CaZrO3 in P4mm
functional: r2SCAN
remark: doubtful
mh* (harmonic average over directions): 1.587 m_e

cubic Ga₄N in Pm3̄m
functional: PBEsol
heat of formation: 0.4 eV atom⁻¹

trigonal Sn₃SSe₂ in P3̄m1, pressure: 4.5 GPa
functional: vdW-DF-C09
remark: without LO-TO splitting
maximum zone-center phonon frequency (no LO-TO splitting): 223 cm-1

hexagonal Ge₃Si in P6̄m2, -1% [0001] uniaxial strain
functional: PBEsol
lowest q = 0 optical phonon frequency ν_opt (minus sign if imaginary): 47.54 cm-1

indium monotelluride-II
functional: PBEsol+SOC
remark: doubtful
Fermi-surface average of vF: 9.182 10⁵ m/s

cubic strontium titanate in Pm3̄m, +2% [001] uniaxial strain
functional: rigid-ion Morse (force field)
atomic volume: 12 Å³/atom
experiment: unstrained SrTiO3 (Pm-3m): volume 11.85 Å³/atom (diffraction)

trigonal Zn₂Mg₂S₃Se in P3m1
functional: PBE+D3(BJ)
calculated minimum direct band gap: 1.775 eV

monoclinic AlSc₅N₆ in C2/m, (001) in-plane biaxial strain of +1%
functional: SevenNet-l3i5 (machine-learned potential)
atomic volume: 11 Å³/atom